DFT results

formula; space group; case; theory; remark; result; expt.
ZrHf3O8; C222; biaxially strained by +1% in the (010) plane; PBEsol; -; cell volume per atom 14.0 Å^3/atom; -
Ba2TiSnO6; Fm-3m; -1.2% biaxial strain in the (001) plane; PBEsol; -; "ρ_calc 6.836 g/cm^3; mean nearest-neighbour distance 2.142 Å; shortest O nearest-neighbour distance 1.947 Å; distance from O to its farthest first-shell neighbor 2.091 Å; strain perpendicular to the (001) plane 0.837 %"; -
orthorhombic perovskite rubidium niobate; -; biaxially strained by +2% in the (001) plane; PBEsol; -; cell volume per atom 13.8 Å^3/atom; unstrained RbNbO3 (Amm2): volume 13.63 Å³/atom (300 K, diffraction)
Sc3In2N5; R-3m; -; PBE; -; m_h* (harmonic average over directions) 0.410 mₑ; -
InB2N3; Cmcm; -; LDA; doubtful; m_h* (harmonic average over directions) 0.995 mₑ; -
Ba2ZrPbO6; Fm-3m; -; PBEsol; -; "Poisson's ratio ν_H in the Hill approximation 0.266; aggregate compressional wave velocity V_P 5.784 km s⁻¹; polycrystalline transverse sound velocity 3.268 km s⁻¹; Debye temperature derived from elastic moduli 438.2 K"; -
CsBaI3; Pnma; -; r2SCAN; -; distance from Ba to its farthest first-shell neighbor 3.697 Å; -
NaBiZr2O6; R3; biaxially strained by -1% in the (10-10) plane; r2SCAN; -; cell volume per atom 13.5 Å^3/atom; -
Sc5In3N8; Pmm2; uniaxially strained by +1.6% along [010]; PW91; doubtful; m_h* (harmonic average over directions) 0.424 mₑ; -
Zn2Te3O8; C2/c; biaxially strained by +3% in the (001) plane; LAK; doubtful; m_h* (harmonic average over directions) 2.095 mₑ; -
Fe4RhCo3; P4/mmm; -; PBEsol; -; cell volume per atom 11.5 Å^3/atom; -
rock-salt hafnium nitride; Fm-3m; -; LDA; -; "mean density of states in a window of roughly ±0.2 eV centred on E_F 0.292 states/eV per atom; average electron speed at the Fermi level 11.28 10⁵ m/s"; -
InAlPAs; Pmm2; -; PBEsol; -; enthalpy of formation -0.34 eV atom⁻¹; -
Mg2SnSiN4; I-4; biaxially strained by -2% in the (001) plane; SevenNet-l3i5 (machine-learned potential); -; cell volume per atom 12.3 Å^3/atom; -
rutile germania; P42/mnm; pressure: 9 GPa; r2SCAN; -; electron effective mass 0.27 mₑ; -
InAs; Pa-3; -; PBEsol; -; cell volume per atom 25.6 Å^3/atom; InAs (F-43m): volume 27.79 Å³/atom (diffraction)
Cd2MgWO6; I4/m; -; PET-MAD-S 1.6 (machine-learned potential); -; cell volume per atom 11.5 Å^3/atom; -
In4GaN3As2; R3m; -; PBE; -; "lattice parameter along the a axis 3.777 Å; c 48.26 Å; ρ_calc 6.023 g/cm^3; mean nearest-neighbour distance 2.257 Å; shortest In nearest-neighbour distance 2.159 Å; distance from In to its farthest first-shell neighbor 2.616 Å"; -
Li2SiWO6; P4/m; -; PET-MAD-S 1.6 (machine-learned potential); -; bulk modulus B 181 GPa; -
Ti8Fe7Al15; Imm2; -; PBE; -; cell volume per atom 14.2 Å^3/atom; -
AlTaO4 (aluminum tantalate); Cmc21; biaxially strained by +2.25% in the (001) plane; MACE-MPA-0 (machine-learned potential); -; cell volume per atom 12.5 Å^3/atom; unstrained AlTaO4 (C2/m): volume 11.73 Å³/atom (diffraction)
WO3; Cmcm; -; PBEsol; -; calculated band gap E_g 1.26 eV; WO3 (P21/c): band gap 2.8 eV (n-type)
ZrO2 (zirconium dioxide); C2/m; in the TiO2 lattice; r2SCAN; doubtful: a control may not isolate what it is meant to, or may not be quite as described; electron effective mass 1.55 mₑ; -
TbAg2Ga; Fm-3m; -1.6% uniaxial strain along [001]; PET-OMat-S (machine-learned potential); -; "E_strain 0.236 meV per atom; σ_uniaxial (tensile > 0) -0.242 GPa"; -